Simulation summary

compound, symmetry, theory, isotropic Eliashberg Tc [K], experimental value
Ge₅Y₃, P6̄2m, isotropic Eliashberg theory in PBEsol, 2.0, -
tetragonal GeP, I4mm, isotropic Eliashberg theory in PBEsol, 0.0, -
AuRa₂Tl, Amm2, isotropic Eliashberg theory in PBEsol, 0.2, -
B₃LiRh₆Si, P6̄m2, isotropic Eliashberg theory in PBEsol, 1.3, -
ThSi2, P6/mmm, isotropic Eliashberg theory in PBEsol, 0.2, superconducting temperature 2.4 K (β)
Ba₂Bi₂Sb, Imm2, isotropic Eliashberg theory in PBEsol, 4.8, -
Bi₂Pd, Pa3̄, isotropic Eliashberg theory in PBEsol, 0.3, "Bi2Pd (I4/mmm): superconducting temperature 5.4 K (by resistivity and magnetisation, on a single crystal)"
BaSn₃, P6₃/mmc, isotropic Eliashberg theory in PBEsol, 1.5, -